Simulation summary

According to SCAN, ordered Zr0.5Ti0.5S2 (space group #115) has a calculated energy band gap of 0.51 eV.
According to AM05, tetragonal rutile vanadium dioxide has a calculated energy band gap of 0.00 eV. Experimentally, VO2 (phase not stated) has an optical gap of 0.6 eV (threshold of d-d transitions, semiconducting phase, optical absorption).
According to HSE06, ScPbPI2 (space group #187) (at the lattice parameters of YPbPI2) has a calculated energy band gap of 1.66 eV.
According to PBEsol+D3, Li4CSe6O (space group #157) has a calculated energy band gap of 0.00 eV.
At the vdW-DF-cx level, ordered GaTe0.5S0.5 (space group #166) shows a calculated energy band gap of 0.00 eV.
At the LDA level, tetragonal hafnia (under 2 GPa) (remark: doubtful: the k-points may have missed a band edge, or a crossing of bands) shows a calculated energy band gap of 4.54 eV. In the lab, HfO2 (phase not stated) shows a band gap of 6.0 eV (gate oxide).
According to r2SCAN, Cd4HfSnO8 (space group P2/m) has a calculated energy band gap of 1.52 eV.
At the r²SCAN+D4 level, luzonite-type In3GaAs4 (space group P-43m) (-1.5% biaxial strain in the (001) plane) shows a calculated energy band gap of 0.27 eV. In experiments on unstrained In0.75Ga0.25As (alloy, F-43m), the band gap is 0.57 eV (12 K, band-to-band photoluminescence peak).
According to optB88-vdW, ordered Ba0.5Sr0.5ZrO3 (space group #38) (+1.5% isotropic strain within the (100) plane) has a calculated energy band gap of 3.28 eV.
At the PBE level, ordered LiTa0.5Nb0.5O3 (space group #146) (+1.5% (0001) biaxial strain, out-of-plane dimension fixed) shows a calculated energy band gap of 3.49 eV.
At the HSE06@PBE level, trigonal tellurium shows a calculated energy band gap of 0.55 eV. Experimentally, it has a band gap of 0.34 eV (direct).
According to SCAN, L10 ZnPt has a calculated energy band gap of 0.00 eV.
According to HSE06@PBE, MgZnSSe (space group P3m1) has a calculated energy band gap of 2.73 eV.
According to PBEsol, LaYAl2O6 (space group #155) (-2% uniaxial deformation along [0001]) has a calculated energy band gap of 4.38 eV.
At the HSE06@PBE level, ordered Ga0.5Al0.5P0.75As0.25 (space group #38) ([001], [010] shear strain component = +5.4%) shows a calculated energy band gap of 1.77 eV.
At the vdW-DF-cx level, ordered Cd0.5Zn0.5P2 (space group #22) (at the lattice parameters of CdZnAs4) shows a calculated energy band gap of 0.39 eV.